Formula  Space group  System  Theory  Remark  Result  experiment
MoCu  P4/mmm  -  r2SCAN  -  N(E) within ~0.2 eV of E_F 0.672 states/eV per atom; mean carrier speed at the Fermi energy 5.949 10⁵ m/s  -
In2AlN3  I-4m2  +1.2% uniaxial strain along [001]  PET-OMat-S (machine-learned potential)  -  average lattice thermal conductivity at room temperature 64.82 W/m-K; 300 K lattice thermal conductivity (LTC) transverse to the c axis 74.40 W/m-K; average κ_L at room temperature (isotopically pure) 65.35 W/m-K  -
In2BP2As  I-4m2  -  PET-OMat-S (machine-learned potential)  -  enthalpy of formation 0.09 eV per atom  -
half-Heusler VCoSn  -  -  PET-OMat-S (machine-learned potential)  -  mean atomic volume 16.3 Å³/atom  -
TiTaCN  P4/mmm  -  PET-OMAD-S (machine-learned potential)  -  B_0 289 GPa  -
zinc-blende GaAs  F-43m  +1.5% (001) biaxial strain  LAK  -  mean atomic volume 24.3 Å³/atom  unstrained GaAs (F-43m): volume = 22.59 Å³/atom (diffraction)
Mo3Ag  Pm-3n  -  PBEsol  without LO-TO splitting  maximum zone-center phonon frequency (no LO-TO splitting) 232 1/cm  -
BPSe4  I-4  -  BLYP  -  electron effective mass m* 1.06 m_e  -
CdP2O6  P-31m  -  PBEsol  -  D_calc 5.109 g/cc; average nearest-neighbor distance 1.774 Å; unit-cell parameter a 4.543 Å; c lattice constant 4.915 Å; avg. NN distance at the P site (6 neighbors) 1.709 Å  CdP2O6 (orthorhombic, P212121): density = 3.88 g/cm³ (X-ray diffraction)
rock-salt YS  Fm-3m  -  PBE  -  N(E) within ~0.2 eV of E_F 0.465 states/eV per atom; mean carrier speed at the Fermi energy 8.567 10⁵ m/s; intraband plasma frequency ω_p (isotropic average) 6.753 eV; direction-averaged ρλ 9.954 10⁻¹⁶ Ω m²  -
V3Co  Pm-3n  -  PBEsol  doubtful  N(E) within ~0.2 eV of E_F 0.751 states/eV per atom  -
Hf2ZrCN2  P3m1  -  PBEsol  without LO-TO splitting  maximum zone-center phonon frequency (no LO-TO splitting) 604 1/cm  -
Ga2AlAs3  I-4m2  -  PET-OMAD-S (machine-learned potential)  -  θ_D^el 324.4 K  -
Ca4Se3O  Pm-3m  -  LDA  -  hole effective mass m_h* harmonically averaged over directions 0.472 m_e; arithmetic mean of the Voigt and Reuss shear moduli 42.64 GPa; Young's modulus (Voigt–Reuss–Hill average) 104.6 GPa; largest normal-mode wavenumber at the simulation cell's Brillouin-zone center 269.6 1/cm; Poisson's ratio (Hill) 0.226; aggregate compressional wave velocity V_P 5.557 km/s  -
rock-salt BaO  Fm-3m  -  PET-OMAD-S (machine-learned potential)  -  arithmetic mean of the Voigt and Reuss shear moduli 38.11 GPa; Young's modulus (Voigt–Reuss–Hill average) 97.31 GPa; elastic constant C11 132.5 GPa; elastic constant C12 42.67 GPa; elastic constant C44 34.14 GPa; Poisson's ratio (Hill) 0.277  shear modulus = 35.55 GPa (rock salt, single crystal, 298 K, Hill average from single-crystal constants, ultrasonic pulse), C11 = 125.7 GPa (single crystal, 293 K, ultrasonic), C12 = 48.1 GPa (single crystal, 293 K, ultrasonic), C44 = 33.7 GPa (experimental value quoted from Madelung's handbook), Poisson's ratio = 0.282 (rock salt, 280 K, adiabatic, Hill average of single-crystal constants, ultrasonic pulse)
Zn2SSe  P3m1  -  PBEsol  -  softest optical mode frequency at q = 0 (negative if unstable) 58.92 1/cm  -